First-principles data

Within GFN1-xTB (tight binding), Ga₄Al₂P₃As₃ in P3m1, #156 (-0.5% uniaxial strain along [11-20]) is found to have a total energy per atom referenced to zero strain of 0.143 meV/atom and a longitudinal stress in uniaxial tension (+) or compression (−) of -0.427 GPa.
Within PBE, Ni2In-type Cu₂In is found to have an average volume per atom of 16 Å³ per atom.
Cu₂HgTiTe₄ in I4̄2m, #121 was studied in PET-MAD-S 1.6 (machine-learned potential), where its lowest ω_opt(Γ) (< 0 if imaginary) equals 35.92 cm⁻¹.
AsI3 in R-3 was studied in MACE-MPA-0+D3(BJ) (machine-learned potential), where its average volume per atom equals 36 Å³ per atom. In the lab, it shows a volume of 40.19 Å³/atom (diffraction).
NaCuPdH4 in I-4m2 was studied in LDA (remark: doubtful), where its DOS near EF (about ±0.2 eV) equals 0.069 states/eV per atom.
ZnMnAs in P4/nmm, #129 was studied in r²SCAN, where its average volume per atom equals 18 Å³ per atom.
NaCl-type ErS (+2.4% uniaxial strain along [001]) was studied in WC (remark: not the ground state), where its DOS near EF (about ±0.2 eV) equals 7.575 states/eV per atom, its average Fermi velocity equals 0.304 10⁵ m/s, its degree of spin polarisation around EF equals -97.53 % and its maximum local spin moment equals 2.284 μ_B.
LiHF₂ in R3̄m, #166 was studied in r2SCAN+D4, where its calculated Eg (direct) equals 9.393 eV.
Ge3SiO8 in P2 (+1% biaxial strain in the (001) plane, other dimensions held) was studied in r²SCAN, where its calculated energy gap equals 3.1 eV.
Within PBEsol, CuGaSTe in Amm2, #38 is found to have a formation energy from the elements of -0.3 eV atom⁻¹.
Within r²SCAN, TiNb₂Mo₅ in Cm, #8 (-1.6% biaxial strain in the (001) plane) is found to have a maximum distance from Nb to its first-shell neighbors of 3.291 Å and a strain perpendicular to the (001) plane of 1.601 %.
Within PET-OMat-S (machine-learned potential), InBiGaAlSb₄ in Aem2, #39 (-3% biaxial strain in the (100) plane, other dimensions held) is found to have a total energy per atom referenced to zero strain of 17.59 meV/atom and a mean in-plane stress (negative in compression) of -2.788 GPa.